First-principles data

Task: estimate the GGA-PBEsol result for IrPtNi6Si8 [Pm] (-2.4% biaxial strain in the (001) plane).
Answer: volume 12.3 Å³/atom

Q: What does Tersoff (force field) give for alpha-quartz silicon dioxide [P3221]?
A: The volume is 13.7 Å³/atom.
Measurements on it find a volume of 12.55 Å³/atom (diffraction).

Q: What does GGA-PBEsol give for Au2Ag [P63/mmc]?
A: The volume is 17.1 Å³/atom.

Task: estimate the MACE-MPA-0 (machine-learned potential) result for α-Ga2O3 [R-3c] (+0.8% biaxial strain in the (0001) plane).
Answer: volume 10.1 Å³/atom
When unstrained Ga2O3 (C2/m) is measured, the volume is 10.44 Å³/atom (273 K, diffraction).

Q: What does r²SCAN give for SnMgSiO5 [Amm2] (+2.4% uniaxial strain parallel to [001])?
A: The volume is 11.2 Å³/atom.

Q: What does GGA-PBEsol give for intermetallic Ti2Ga [P63/mmc]?
A: The volume is 15.6 Å³/atom.
Experimentally, it has a volume of 16.15 Å³/atom (diffraction).

Q: What does LDA give for clausthalite (lead(II) selenide) (-0.8% uniaxial strain parallel to [110])?
A: The volume is 27.0 Å³/atom.
When unstrained PbSe (Fm-3m) is measured, the volume is 28.67 Å³/atom (298 K, diffraction).

Task: estimate the MACE-MPA-0 (machine-learned potential) result for Ta2MoSi6 (tantalum molybdenum silicide) [C222].
Answer: volume 14.1 Å³/atom

Task: estimate the PET-OMat-S (machine-learned potential) result for titanium monoboride [P4/mmm].
Answer: volume 10.7 Å³/atom
Experiment gives TiB (Pnma) a volume of 10.67 Å³/atom (diffraction).

Task: estimate the PET-OMat-S (machine-learned potential) result for Sb7Br3 [C2/m] (under an applied pressure of 3 GPa).
Answer: volume 28.5 Å³/atom

Task: estimate the r²SCAN result for AlBN2 [P-4m2] ((001) biaxial strain, ε = -1.2%).
Answer: volume 7.9 Å³/atom

Task: estimate the GGA-PBE result for intermetallic TaMo3 [Cmmm].
Answer: volume 16.3 Å³/atom